Computed values

orthorhombic SiS$_2$ by PET-OMat-S+D3(BJ) (machine-learned potential) → volume 23.8 Å³/atom; vs measured: volume 24.65 Å³/atom (diffraction)